First-principles data

W3Ti in #223 / DFT-r2SCAN / density of states within about 0.2 eV of the Fermi level 1.045 states/eV per atom / shear modulus (Hill average) 101.6 GPa / Young's modulus (Hill average) 269.2 GPa / elastic constant C11 503.3 GPa / elastic constant C12 133.5 GPa / elastic constant C44 66.41 GPa
ordered Sr0.5Ca0.5AuGa in #164, -0.75% strain applied along the [1-100] axis / HISS / density of states within about 0.2 eV of the Fermi level 0.416 states/eV per atom / energy relative to the unstrained cell 0.428 meV/atom / uniaxial stress, positive in tension -0.685 GPa
CaCd2PdPt in #63 / HSEsol (remark: doubtful) / density of states within about 0.2 eV of the Fermi level 0.268 states/eV per atom
MoNbCN in P21/m, on the lattice of TiNbCN / r2SCAN+D3(BJ)-ATM / density of states within about 0.2 eV of the Fermi level 0.391 states/eV per atom
Ba2TiS2Te2 in #139 / DFT (LDA) / density of states within about 0.2 eV of the Fermi level 0.207 states/eV per atom
Hf2RuCu in #225, -1.6% strain applied along the [110] axis / DFT-PBEsol / density of states within about 0.2 eV of the Fermi level 0.728 states/eV per atom / mean Fermi velocity 3.775 10⁵ m/s / energy relative to the unstrained cell 1.779 meV/atom / uniaxial stress, positive in tension -2.151 GPa
TaTiSi2 in #31, at the lattice parameters of ZrTiSi2 / DFT-PBEsol / density of states within about 0.2 eV of the Fermi level 0.555 states/eV per atom
ordered FeSn0.5Ge0.5 in #225, at the lattice parameters of Fe2AlGe / DFT (LDA) / density of states within about 0.2 eV of the Fermi level 0.574 states/eV per atom / mean Fermi velocity 2.029 10⁵ m/s / largest spin moment on one atom 0.000 μB
TaW2Mo in #44 / optPBE-vdW / density of states within about 0.2 eV of the Fermi level 0.396 states/eV per atom / mean Fermi velocity 7.654 10⁵ m/s
CaAuSi in #51 / DFT (LDA) (remark: doubtful) / density of states within about 0.2 eV of the Fermi level 0.310 states/eV per atom
CoMn in #221 / r2SCAN+SOC / density of states within about 0.2 eV of the Fermi level 0.756 states/eV per atom / largest spin moment on one atom 3.093 μB / largest orbital moment on one atom, in size 0.022 μB
ordered LaSn0.25Ge0.75 in #8, (010) in-plane biaxial strain of -3%, no out-of-plane cell relaxation / DFT-HSE06 / density of states within about 0.2 eV of the Fermi level 0.645 states/eV per atom / energy relative to the unstrained cell 28.89 meV/atom / mean in-plane stress, positive in tension -5.808 GPa
RuAl2 in #225 / vdW-DF-C09 / density of states within about 0.2 eV of the Fermi level 0.423 states/eV per atom / mean Fermi velocity 7.482 10⁵ m/s
CuC2N2S2 in C2/m / r2SCAN+rVV10 / density of states within about 0.2 eV of the Fermi level 0.121 states/eV per atom / spin polarisation near the Fermi level -99.41 % / largest spin moment on one atom 0.557 μB [experiment: CuC2N2S2 (triclinic chain structure, P-1): ordered moment = 0.3 μB (for Cu, 1.4 K, powder neutron diffraction)]
TiAlCu2 in #129, at the lattice parameters of TiNiCu2 / optPBE-vdW / density of states within about 0.2 eV of the Fermi level 0.580 states/eV per atom
CaLuSeS in #160 / BLYP / density of states within about 0.2 eV of the Fermi level 0.375 states/eV per atom / mean Fermi velocity 5.820 10⁵ m/s